Simulation summary

Cs2Au2CdBi2 [C2/m] by r2SCANh → calculated least direct gap 2.25 eV, calculated band gap with spin-orbit coupling 1.66 eV, density 6.09 g/cm³, energy above competing phases 33 meV/atom
BaMnTaO5 [P-1] by r2SCAN+U → volume 13.5 Å³ per atom
La2Yb2Te5 [Pnma] by r2SCAN+rVV10 → formation energy -1.83 eV per atom
AgHg₂InTe₄(101) surface [I-42m] by r2SCAN+rVV10 (remark: perhaps lowered by a distortion) → surface energy 0.33 J/m²
FeLa₂S₄ [P2₁/m] by HSE06+D3 → largest atomic moment 3.33 μB, magnetisation 0.00 T, lead of parallel spins over the best other order -65 meV per magnetic atom
ScFe2Ge [P63/mmc] by r2SCAN → density 5.97 g/cm³, energy above competing phases 313 meV/atom, cohesive energy 4.44 eV/atom, states at Fermi level 0.87 per eV per atom
Al₁₇BeFe₉ [I4mm] by r2SCAN → density 4.68 g/cm³, energy above competing phases 73 meV/atom, cohesive energy 4.14 eV/atom, states at Fermi level 0.20 per eV per atom
IrZn2Sb [P-1] by r2SCAN+rVV10 → formation energy -0.22 eV per atom
O₆Ru₃Ti [P2₁/c] by r2SCAN+U → density 6.86 g/cm³, energy above competing phases 84 meV/atom, states at Fermi level 0.33 per eV per atom
phenakite-type lithium tetrafluoroberyllate by r2SCAN+rVV10 → density 2.22 g/cm³, energy above competing phases 9 meV/atom, cohesive energy 4.87 eV/atom
Cr₅F₃₀HgSc₅ [P1] by r2SCAN+U → calculated band gap 2.12 eV
MnPtSi₂ [P2₁/m] by PBEsol → largest atomic moment 0.70 μB, magnetisation 0.00 T, size of the spin polarisation at Fermi level 0.00 %, lead of parallel spins over the best other order -8 meV per magnetic atom
Os₅ScTa₃Zr(0001) surface [R3m] by r2SCAN → surface energy 2.41 J/m²
CdInNaSb₂ [P2/m] by r2SCAN+rVV10 → formation energy -0.30 eV per atom
Co₉Lu₆MnSi₂ [P-3m1], double counting: fixed, bands: pbesol, kelvin: 600 by PBEsol+DMFT at 600 K with a fixed double counting, paramagnetic → paramagnet's gap by DMFT 0.0 eV, lasting local moment by DMFT 2.11 μB, instantaneous local moment by DMFT 2.78 μB
B₈Zr [Cm] by r2SCAN → formation energy -0.25 eV per atom
Co3MnSe4 [Pmn21] by r2SCAN+rVV10 → density 5.21 g/cm³, energy above competing phases 53 meV/atom, cohesive energy 4.06 eV/atom
Al₄C₂Ge [P3] by r2SCAN → formation energy -0.05 eV per atom
Bi₂PoSeTe [R-3m] by r2SCAN with spin-orbit coupling → inversion energy by r2SCAN (negative if inverted) -1.19 eV
CeCl₃K [Pnma] by r2SCAN+U (remark: the magnetic order is undecided) → largest atomic moment 1.48 μB, magnetisation 0.15 T, lead of parallel spins over the best other order 1 meV per magnetic atom
aluminum orthophosphate [Imma] by DD-RSH-CAM → calculated band gap 9.35 eV [lab value: AlPO4 (phase not stated): optical gap = 8.1 eV]
thallium sesquioxide [R-3] by r2SCAN → volume 15.0 Å³ per atom [lab value: Tl2O3 (Ia-3): volume = 14.65 Å³/atom (diffraction)]
Nb2VO7 [C2] by r2SCAN+U+rVV10 → largest atomic moment 0.70 μB, magnetisation 0.00 T, lead of parallel spins over the best other order -4 meV per magnetic atom
Mn3Co [P42/mnm] by r2SCAN → spin polarisation of a current along its best direction 13 %, largest altermagnetic splitting 0.51 eV, mean altermagnetic splitting 0.066 eV, lead of the best altermagnetic order over the best other 55.9 meV per magnetic atom
NNiTi₅ [P2₁/m] by r2SCAN → formation energy -0.74 eV per atom
dicalcium silicide [P4/nmm] by r2SCAN → volume 28.9 Å³ per atom
Ag₂CaS₄W [Imma] by r2SCAN → formation energy -0.73 eV per atom
LaO₅SiSm [C2/c] by r2SCAN+rVV10 (remark: 4f moments left out) → net magnetic moment 0.00 μB per atom
Cd₃S₂Se [Cc] by r2SCAN+rVV10 → density 5.09 g/cm³, energy above competing phases 4 meV/atom, cohesive energy 2.90 eV/atom
Br₃CaGa(01-12) surface [R-3c] by r2SCAN (remark: perhaps lowered by a distortion) → surface energy 0.17 J/m²
B₄O₉Sc₂ [Pc], ISPIN = 1 by r2SCAN → volume 9.2 Å³ per atom
IrLi₂Se₅Te [Pmn2₁] by r2SCAN → net magnetic moment 0.00 μB per atom